Simulation summary

compound & space group & system & theory & remark & volume [Å³/atom] & measured \\
\hline
Cd1 Pb4 Se2 Te3 & R3m & - & r2SCAN meta-GGA & - & 31.2 & - \\
RuFeCoGa & F-43m & - & r2SCAN meta-GGA & - & 12.5 & - \\
Hg1 Ni1 Sn2 U2 & P$\bar{6}$m2 & - & SOGGA11 & doubtful & 21.3 & - \\
RhNiPt2Al4 & Imm2 & -2.4% uniaxial strain along [010] & MACE-MPA-0 (machine-learned potential) & doubtful: it relaxed to a cell whose proportions differ from the given one's by over 8% & 13.7 & - \\
VMo3 & Fm-3m & - & optB86b-vdW & - & 14.9 & - \\
Mo1 Ti1 V4 & F$\bar{4}$3m & - & HSEsol & - & 13.8 & - \\
Al1 Mn2 S8 V3 & R$\bar{3}$m & - & HISS & - & 19.0 & - \\
Al4 Co2 Ir1 Pt1 & R$\bar{3}$m & - & DFT (PBEsol) & - & 12.7 & - \\
L12 TiCo$_3$ & - & under uniaxial strain of -0.75% in the [111] direction & r2SCAN meta-GGA & doubtful & 11.5 & unstrained TiCo3 (Pm-3m): volume = 11.80 Å³/atom (diffraction) \\
Ag4 Co1 Cu3 & P3m1 & -1.5% isotropic strain within the (10$\bar{1}$0) plane & DFT (PBEsol) & - & 13.9 & - \\
Ba1 Mo1 Se3 W2 & P2$_1$/m & - & DFT (PBEsol) & - & 21.8 & - \\
ordered PbZn$_{0.5}$Hg$_{0.5}$Te$_2$ & Cmmm & - & r2SCAN meta-GGA & - & 32.2 & - \\
alpha-MnMoO4-type CrVO$_4$ & - & at a pressure of 3 GPa & r2SCAN meta-GGA & - & 11.5 & CrVO4 (C2/m) at ambient pressure: volume = 11.66 Å³/atom (293 K, diffraction) \\
In2 Pd3 Sc1 & P4/mmm & - & DFT (PBEsol) & - & 17.2 & - \\
Cu2 Ni5 Ti1 & I4/mmm & +0.8% isotropic strain within the (001) plane & r2SCAN+rVV10 & - & 11.1 & - \\
Pb7 S1 Se4 Te2 & R$\bar{3}$m & - & DFT (PBEsol) & - & 29.3 & - \\